Formula; Space group; Case; Functional; Remark; Result; measured
WTe₂; R3m, rhombohedral; -; PBE0@PBE; -; calculated minimum direct energy gap 2.149 eV; -
ordered Na₀.₅Li₃.₅B₂O₅; P1, triclinic; -; PBE0@PBE; -; calculated band-gap energy 6.94 eV; -
GaCoHf; P-62m, hexagonal; -; PBEsol; -; "unit-cell edge length a 6.835 angstrom; cell length c 3.261 angstrom; crystal density 11.60 g/cc; average nearest-neighbour interatomic distance 2.530 angstrom; mean nearest-neighbour (NN) distance of cobalt for a coordination number of 9 2.588 angstrom"; -
ordered BeSiAs₁.₅P₀.₅; Pm, monoclinic; neutral Si vacancy defect (next to 3 As and 1 P), 32-atom cell, from the pure elements; MACE-MPA-0 (machine-learned potential); -; E_f 2.11 eV; -
zinc-blende AlAs; F-43m; (110) surface, 10.0 Å film; PBE+D3(BJ); doubtful: it includes the strain energy of another functional's geometry; surface energy σ 0.98 J/m^2; -
Mg2TiGeO6; R3; neutral O interstitial, 40-atom cell; PBE; -; largest host-atom relaxation distance 0.628 angstrom; -
V₃Al₃C₄O₄; Pm, monoclinic; F substituting for O (next to 3 V), 25% F; HSEsol; -; "total spin moment ms of the cell 3.33 Bohr magnetons; largest atomic spin magnetic moment 1.431 Bohr magnetons"; -
GeCSi₆; Cm, monoclinic; -; PBEsol; -; "density of states within about 0.4 eV of the Fermi energy 0.088 states/eV per atom; mixing energy relative to GeSi₃ and CSi₃ in the C2/m structure -0.023 meV per atom"; -
rocksalt NbC (001) surface; -; 4.4 Å film; optB88-vdW; -; work function Φ 3.76 eV; NbC (Fm-3m): work function 4.02 eV (298 K)
zincblende BSb; -; -; PET-OMat-S+D3(BJ) (machine-learned potential); -; atomic volume 17.8 Å³/atom; -
FeMg₂SrH₈; P-3m1, trigonal; Ga substituting for Mg, 1 in 6; PBE; -; substitution energy 2.09 eV; -
2H-TaS2; P63/mmc; -; rev-vdW-DF2; -; atomic volume 19.2 Å³/atom; volume 19.18 Å³/atom (diffraction)